Calculated properties

crystal	symmetry	system	method	remark	result	observed
zinc-blende gallium(III) antimonide	-	-	GGA-PBEsol	-	Voigt–Reuss–Hill shear modulus 30.54 GPa; Young's modulus E in the Hill approximation 76.49 GPa; elastic tensor component C11 80.20 GPa; elastic tensor component C12 37.06 GPa; elastic tensor component C44 38.57 GPa; Poisson's ratio (Voigt–Reuss–Hill average) 0.252	shear modulus = 34.2 GPa (isotropic average of measured elastic constants), Young's modulus = 88 GPa (zincblende, isotropic polycrystal average), C11 = 88.4 GPa (at 298 K, from ultrasonic wave velocities), C12 = 40.26 GPa (zincblende, 298 K), C44 = 43.3 GPa (zincblende, single crystal), Poisson's ratio = 0.3 (sphalerite)
rutile SnO2	P42/mnm	-	HSE	-	theoretical minimum direct band gap 2.629 eV	band gap = 3.6 eV (bulk)
Nb2CSn MAX phase	-	-	r²SCAN	-	mean atomic volume 15.9 Å3/atom	-
AlBP2	P-4m2, no. 115	-1.5% (110) biaxial strain	GGA-PBE	-	total energy per atom referenced to zero strain 4.874 meV/atom; mean in-plane stress σ∥ (positive = tensile) -3.264 GPa	-
HfTi2C3	P-3m1, no. 164	-	PET-OMat-S (machine-learned potential)	-	Voigt–Reuss–Hill shear modulus 162.1 GPa; Young's modulus E in the Hill approximation 397.9 GPa; elastic tensor component C11 457.2 GPa; elastic tensor component C12 138.7 GPa; elastic tensor component C13 139.0 GPa; elastic tensor component C33 442.7 GPa	-
RuIrCuAl	P4mm	-	r²SCAN	-	electronic DOS in a window of about ±0.2 eV centered on the Fermi energy 0.799 states/eV per atom; average Fermi velocity 2.892 10⁵ m/s; Voigt–Reuss–Hill shear modulus 104.5 GPa; Young's modulus E in the Hill approximation 272.7 GPa; elastic tensor component C11 343.1 GPa; elastic tensor component C12 166.8 GPa	-
CoRhAl3	P3m1, no. 156	-	MACE-MPA-0 (machine-learned potential)	-	formation energy per atom -0.65 eV per atom	-
tetragonal diplatinum silicide	-	+1.5% (001) biaxial strain	GGA-PBEsol	-	bulk resistivity × MFP, basal plane 16.31 10⁻¹⁶ Ω m²; ρ0 × λ (∥ c) 6.584 10⁻¹⁶ Ω m²; total energy per atom referenced to zero strain 7.286 meV/atom; mean in-plane stress σ∥ (positive = tensile) 4.744 GPa	-
SrMoS4	I41/a, no. 88	-	GGA-PBEsol	-	elastic tensor component C13 29.52 GPa; elastic tensor component C33 50.23 GPa; elastic tensor component C44 12.31 GPa; Poisson's ratio (Voigt–Reuss–Hill average) 0.375; polycrystalline longitudinal sound velocity 3.890 km s⁻¹; shear sound speed (polycrystalline) 1.738 km s⁻¹	-
Mo3Ni	Pm-3m	-	GGA-PBEsol	-	mean atomic volume 14.1 Å3/atom	-
NbMo3	P2/m, no. 10	-	LDA	-	electronic DOS in a window of about ±0.2 eV centered on the Fermi energy 0.499 states/eV per atom; average Fermi velocity 7.424 10⁵ m/s	-
thallium monoiodide	Fm-3m, no. 225	-	GGA-PBE	-	Poisson's ratio (Voigt–Reuss–Hill average) 0.309; polycrystalline longitudinal sound velocity 1.881 km s⁻¹; shear sound speed (polycrystalline) 0.988 km s⁻¹; θD from the mean sound velocity 92.38 K	TlI (Cmcm): Debye temperature = 103 K (polycrystal, calorimetric, specific heat at 1.7-20 K)
InGaN2	P3m1, no. 156	-	GW (G0W0 from PBE)	-	theoretical energy gap 0.95 eV	In0.5Ga0.5N (alloy, wurtzite, P63mc): band gap = 1.75 eV (film, 295 K, optical absorption)
rock-salt ScS	Fm-3m	-	LDA	-	Poisson's ratio (Voigt–Reuss–Hill average) 0.277; polycrystalline longitudinal sound velocity 7.259 km s⁻¹; shear sound speed (polycrystalline) 4.034 km s⁻¹; θD from the mean sound velocity 524.8 K	-
hcp titanium	-	-3.6% biaxial strain parallel to (0001), zero out-of-plane strain	GGA-PBEsol	-	lowest q = 0 optical phonon frequency ν_opt (minus sign if imaginary) 115.3 cm-1; phonon resistivity ρph perpendicular to c at T = 300 K 45.42 μΩ-cm; c-axis ρe-ph at 300 K 37.59 μΩ-cm; electron mean free path (EMFP) at 300 K 2.979 nm	unstrained Ti (P63/mmc): resistivity = 45.35 μΩ cm (single crystal, in the basal plane, 273 K), resistivity = 48 μΩ cm (single crystal, along c, 273 K)
Y4Se3S	Pm-3m	-	LDA	-	K0 97 GPa	-
α-elemental tin	-	under an applied pressure of 1.5 GPa	GGA-PBEsol	-	electronic DOS in a window of about ±0.2 eV centered on the Fermi energy 0.056 states/eV per atom	-
HAlO2	Pmn21	+3% biaxial strain in the (001) plane, other dimensions held	HSE	-	theoretical minimum direct band gap 7.185 eV	-
fcc Ir	Fm-3m	-1.5% biaxial strain in the (001) plane	GGA-PBEsol	-	electronic DOS in a window of about ±0.2 eV centered on the Fermi energy 0.873 states/eV per atom; average Fermi velocity 8.188 10⁵ m/s; direction-averaged ωp 10.97 eV; Drude plasma frequency for light polarized in the basal plane 10.88 eV; c-axis unscreened plasma energy 11.14 eV; directionally averaged resistivity–mean free path product 3.612 10⁻¹⁶ Ω m²	Ir (Fm-3m): product of resistivity and mean free path = 3.8 10⁻¹⁶ Ω m² (film, 295 K, by Fuchs' model, Fuchs-Sondheimer fit of resistivity against thickness)
cubic strontium difluoride	-	-0.8% (001) biaxial strain	PET-OMat-S (machine-learned potential)	-	mean atomic volume 16.6 Å3/atom	unstrained SrF2 (Fm-3m): volume = 15.54 Å³/atom (diffraction)
NbTa2CN2	P-6m2, no. 187	-	GGA-PBE	-	electronic DOS in a window of about ±0.2 eV centered on the Fermi energy 0.410 states/eV per atom	-
HfTa2CN2	P3m1, no. 156	-	PET-MAD-S 1.6 (machine-learned potential)	-	elastic tensor component C44 175.9 GPa; Poisson's ratio (Voigt–Reuss–Hill average) 0.280; polycrystalline longitudinal sound velocity 5.279 km s⁻¹; shear sound speed (polycrystalline) 2.919 km s⁻¹; θD from the mean sound velocity 432.4 K	-
HfV2NbN4	P-6m2, no. 187	-	PET-OMAD-S (machine-learned potential)	-	Voigt–Reuss–Hill shear modulus 155.6 GPa; Young's modulus E in the Hill approximation 396.4 GPa; elastic tensor component C11 509.4 GPa; elastic tensor component C12 176.2 GPa; elastic tensor component C13 176.3 GPa; elastic tensor component C33 555.3 GPa	-
BaMg2Sb2	P-3m1, no. 164	under an applied pressure of 4.5 GPa	GGA-PBEsol	-	me* 0.31 m_e	-
LiAlGeO4	I-4	-	WC	-	mean atomic volume 12.3 Å3/atom	LiAlGeO4 (R-3): volume = 11.98 Å³/atom (diffraction)
cubic plumbous fluoride	-	under an applied pressure of 5 GPa	GGA-PBEsol	without LO-TO splitting	maximum zone-center phonon frequency (no LO-TO splitting) 275 cm-1	PbF2 (Fm-3m) at ambient pressure: highest zone-centre phonon = 257 cm⁻¹ (300 K, Raman scattering)
Zr3Al	Pm-3m	-	LAK	doubtful: it includes the strain energy of another functional's geometry	mixing energy relative to Zr and Al in the Fm-3m structure -353.2 meV/atom	-
3C-SiC	F-43m	+0.8% uniaxial strain along [110]	WC	-	harmonic average of the effective mass of holes over crystal directions 0.491 m_e	unstrained SiC (3C, F-43m): hole mass = 0.45 m_e
fluorite-type PtAl2	Fm-3m	at 1.5 GPa	AM05	-	electronic DOS in a window of about ±0.2 eV centered on the Fermi energy 0.388 states/eV per atom; average Fermi velocity 10.02 10⁵ m/s	-
AgAlS2	P3m1	+0.75% uniaxial strain along [0001]	GW (G0W0 from PBE)	-	theoretical minimum direct band gap 2.828 eV	unstrained AgAlS2 (chalcopyrite, I-42d): band gap = 3.13 eV
CaF2-type PtGa2	-	[110]–[001] shear strain: +3.38%	PET-OMat-S (machine-learned potential)	-	total energy per atom referenced to zero strain 1.491 meV/atom; stress in shear 0.802 GPa	-
Hf3Ge	Pm-3n, no. 223	-	PET-OMAD-S (machine-learned potential)	-	polycrystalline longitudinal sound velocity 3.709 km s⁻¹; shear sound speed (polycrystalline) 1.972 km s⁻¹; θD from the mean sound velocity 244.0 K	-